DFT results

At the PET-OMat-S (machine-learned potential) level, Cu8Co (I4/mmm) shows a lowest zone-centre optic mode frequency (negative when imaginary) of 145.9 1/cm.

According to LDA, GaAl2SbAs2 (Imm2) has a heat of formation of -0.3 eV atom⁻¹.

At the HSE06 level, Sc2Pd2AgAu (Amm2) shows a mean density of states in a window of roughly ±0.4 eV centred on EF of 0.445 states/eV per atom and an enthalpy of mixing ΔH_mix from the I4mm end members ScPdAg and ScPdAu of -6.437 meV atom⁻¹.

According to r2SCAN, Pb7STe6 (R-3m) (remark: without LO-TO splitting) has a highest phonon wavenumber at q = 0 (without LO–TO splitting) of 185 1/cm.

At the DD-r²SCANH level, MgZn3Se3Te (P3m1) (-0.5% (11-20) biaxial strain) shows a calculated E_gap of 2.0 eV.

According to HSE06, ZnScSe2 (R-3m) has a calculated E_gap of 0.0 eV.

According to PBEsol, MgSiF6 (Fm-3m) has a ν (Hill average) of 0.269, a polycrystalline longitudinal sound velocity of 7.403 km/s, a transverse wave speed cT in a polycrystalline solid of 4.162 km/s and an elastic Debye temperature θD of 595.5 K.

According to PBEsol, Cd3Mg3S4Se2 (P3m1) has a lowest zone-centre optic mode frequency (negative when imaginary) of 26.48 1/cm, an average ε∞ of 5.308 and a mean long-wavelength refractive index of 2.304.

According to HSE06, CaGd2InS (P4/mmm) (remark: not the ground state) has a transverse wave speed cT in a polycrystalline solid of 2.439 km/s and an elastic Debye temperature θD of 262.0 K.

At the AM05 level, BiTeF (P63mc) (-2% biaxial strain in the (0001) plane) shows a strain energy Es of 5.622 meV atom⁻¹ and an average of the two in-plane principal stresses (tension taken as positive) of -1.639 GPa.

At the HSE06 level, PtRh (P-6m2) shows a mean atomic volume of 14 A^3/atom.

At the PBEsol level, V2MoAu (P4/mmm) shows an elastic Debye temperature θD of 345.6 K.

According to LDA, RbLaO2 (R-3m) has a calculated E_gap of 3.2 eV.

According to PET-MAD-S 1.6 (machine-learned potential), SrCaAg2 (Fm-3m) (remark: without LO-TO splitting) has a highest phonon wavenumber at q = 0 (without LO–TO splitting) of 161 1/cm.

At the HSE06 level, CsRbLi2S2 (P4mm) shows a calculated minimum direct band gap of 3.732 eV.

According to r2SCAN, Ca2MnTeO6 (Fm-3m) (remark: not the ground state) has a mean atomic volume of 12 A^3/atom.

According to RS-DDH, CsIrO2 (P-3m1) has a calculated minimum direct band gap of 3.051 eV.

According to PET-OMat-S (machine-learned potential), Ga2AsN (P-4m2) has an enthalpy of mixing ΔH_mix from the F-43m end members GaAs and GaN of 300.8 meV atom⁻¹.

According to optPBE-vdW, Co4P4Se3S (R3) (remark: doubtful) has an electron effective mass m* of 5.32 m₀.

At the PBEsol level, HP3-SiS2 (-0.8% (110) biaxial strain) shows a mean atomic volume of 21 A^3/atom. Experimentally, unstrained SiS2 (I-42d) has a volume of 21.34 Å³/atom (diffraction).

At the PET-MAD-S 1.6 (machine-learned potential) level, ordered Sr0.75Ca0.25Br2 (I4/mmm) (remark: without LO-TO splitting) shows a highest phonon wavenumber at q = 0 (without LO–TO splitting) of 164 1/cm.

According to SevenNet-0 (machine-learned potential), SrCu3Zn2 (P6/mmm) (remark: without LO-TO splitting) has a highest phonon wavenumber at q = 0 (without LO–TO splitting) of 210 1/cm.

According to HSE06, Mg3Zn3S2Se4 (Cm) (uniaxial strain ε = -1% along [010]) has a calculated E_gap of 3.0 eV.

According to PBEsol, V2GaC (P63/mmc) (+3.6% uniaxial strain along [11-20]) has a mean density of states in a window of roughly ±0.2 eV centred on EF of 0.569 states/eV per atom, a strain energy Es of 13.45 meV atom⁻¹ and a uniaxial stress (tension positive) of 10.14 GPa.

According to r2SCAN, Na2Li2Cd2Se3S (C2) has an average Na-site bond length (20 nearest neighbors) of 3.813 Å.

According to PET-OMAD-S+D3(BJ) (machine-learned potential), Ca3NSb (Pm-3m) has an orientation-averaged phonon thermal conductivity at 300 K of 7.135 W m⁻¹ K⁻¹ and a mean κ_lat of the monoisotopic crystal at T = 300 K of 7.278 W m⁻¹ K⁻¹.

According to PBEsol on HSE06 bands + spin-orbit coupling, ordered Ge0.625Si0.375 (P-43m) has a spherically averaged electron mobility μn (300 K) of 1062 cm²/Vs and an isotropically averaged hole mobility (T = 300 K) of 1521 cm²/Vs.

At the rSCAN level, rock-salt CsF (Fm-3m) (+1.6% uniaxial strain along [001], other dimensions held) shows a reciprocal of the direction-averaged inverse hole effective mass of 1.973 m₀, a strain energy Es of 1.843 meV atom⁻¹ and a uniaxial stress (tension positive) of 0.737 GPa.

According to rSCAN, Sr2CuN2 (I4/mmm) has a mean density of states in a window of roughly ±0.2 eV centred on EF of 0.753 states/eV per atom.

According to r2SCAN, Ba2LaRuO6 (P-1) (-0.5% (100) biaxial strain) (remark: not the ground state) has a mean atomic volume of 16 A^3/atom. In the lab, unstrained Ba2LaRuO6 (P-1) shows a volume of 15.59 Å³/atom (diffraction).

At the r²SCAN+D3(BJ) level, LiTaIrAl (F-43m) (+3% biaxial strain in the (001) plane) shows an ε(0) of 32.

At the HSE12s level, ordered HgS0.75Te0.25 (Cm) shows a calculated E_gap of 0.0 eV.